How well do first-principles methods describe C5H8LiNO4 (P212121)?

Volume
- experiment: 8.83 Å³/atom (299 K, diffraction)
- calculated, r2SCAN+rVV10: 8.34 Å³/atom